Computed values

[HSE] trigonal WVSe2Te2 (P3m1, #156): theoretical E_g = 0.00 eV
[HSE] MgZnO2 (Pmmn), +1.5% biaxial strain in the (100) plane: theoretical E_g = 4.09 eV [expt.: MgZnO2 (alloy, P63mc): band gap 4.5 eV (film)]
[AK13] tetragonal carbon dioxide (P4_2/mnm, #136), at 4 GPa: theoretical E_g = 7.79 eV
[MS1] TiMo3 (Cmcm), on the lattice of TiV3: theoretical E_g = 0.00 eV
[ωB97X] NaMgBN2 (I-4m2), -2.25% uniaxial strain along [001]: theoretical E_g = 7.29 eV
[PBEsol+DMFT] TiSi2-type titanium digermanide, (001) biaxial strain, ε = -1%: theoretical E_g = 0.00 eV [expt.: unstrained TiGe2 (Fddd): band gap 0 eV (metallic, no gap)]
[HSE] orthorhombic ordered TaGe0.25Si1.75 (Pmm2, #25): theoretical E_g = 0.00 eV
[DFT-LDA] monoclinic Pd3Pt5B4 (Cm, #8): theoretical E_g = 0.00 eV